Simulation summary

## wurtzite ZnS
PET-OMat-S+D3(BJ) (machine-learned potential) results
mean atomic volume: 19.5 Å³/atom
measured: volume 19.81 Å³/atom (diffraction)